r²SCAN run on tetragonal ordered Hf0.5Ti0.5O2 (space group I41/a, tetragonal) finished: ΔH_f = -3.5 eV per atom [measured: HfTiO4 (orthorhombic alpha-PbO2 type, disordered, Pbcn): formation enthalpy = -2034 kJ/mol (powder, 298 K, oxide-melt solution calorimetry with tabulated oxide enthalpies)]
r2SCAN+rVV10 run on monoclinic As2 Cs1 S7 Y1 (space group C2, monoclinic) finished: ΔH_f = -0.8 eV per atom
r²SCAN run on CaLaRu6B4 (space group Pmmm) finished: ΔH_f = -0.4 eV per atom
r2SCAN+U run on triclinic K2 Mn1 O10 Si4 (space group P-1, triclinic) finished: ΔH_f = -2.9 eV per atom